## CoBeB (space group #9)
DFT (r2SCAN) results
bulk modulus B: 246 GPa

## Cs3ReF8 (space group I4/mmm)
DFT (r2SCAN) results
bulk modulus B: 32 GPa

## CuFeO2 (space group I41/amd)
r2SCAN+U results
bulk modulus B: 173 GPa
lab value: CuFeO2 (delafossite, R-3m): bulk modulus 156 GPa (powder, 3rd-order Birch-Murnaghan fit, high-pressure XRD)

## BaAgCuSiSe4 (space group #82)
r2SCAN+rVV10 results
bulk modulus B: 53 GPa

## Pd6CuCd5 (space group #71)
DFT (r2SCAN) results
bulk modulus B: 133 GPa

## Ta2Ni8Cu2Zn5Al3 (space group #99)
DFT (r2SCAN) results
bulk modulus B: 172 GPa

## TiFeSi (space group #62)
DFT (r2SCAN) results
bulk modulus B: 161 GPa

## Nb12Mn3Sn (space group #202)
DFT (r2SCAN) results
bulk modulus B: 160 GPa

## Cu5Co13O24 (space group I-4m2)
r2SCAN+U results
bulk modulus B: 212 GPa

## NiSnTe (space group #198)
DFT (r2SCAN) results
bulk modulus B: 87 GPa

## MnPd4Ag (space group #123)
DFT-PBEsol results
bulk modulus B: 172 GPa

## Mn5O8 (space group #12)
r2SCAN+U results
bulk modulus B: 157 GPa

## Mg5CdO6 (space group #12)
DFT (r2SCAN) results
bulk modulus B: 161 GPa

## VNi6Al (space group #225)
DFT (r2SCAN) results
bulk modulus B: 222 GPa

## Ra2BiAlO6 (space group #225)
DFT (r2SCAN) results
bulk modulus B: 138 GPa

## Ta4W (space group #87)
DFT (r2SCAN) results
bulk modulus B: 219 GPa

## BiCr2O5 (space group #14)
DFT (r2SCAN) results
bulk modulus B: 142 GPa

## V2O3 (space group #2)
r2SCAN+U results
bulk modulus B: 192 GPa
lab value: V2O3 (karelianite, R-3c): bulk modulus 171 GPa (isothermal, pressure derivative assumed 4, high-pressure XRD)

## Cr6Ga2GeCN2 (space group #63)
DFT (r2SCAN) results
bulk modulus B: 143 GPa

## Mn3FeSi4 (space group #146)
DFT (r2SCAN) results
bulk modulus B: 190 GPa

## alpha-SnO (space group #129)
r2SCAN+rVV10 results
bulk modulus B: 46 GPa
lab value: bulk modulus 35 GPa

## SiN2 (space group Pa-3)
DFT (r2SCAN) results
bulk modulus B: 357 GPa
lab value: bulk modulus 354 GPa

## TiCoB4 (space group Cmmm)
DFT (r2SCAN) results
bulk modulus B: 264 GPa

## Co2ZrNbF12 (space group #148)
r2SCAN+U+rVV10 results
bulk modulus B: 27 GPa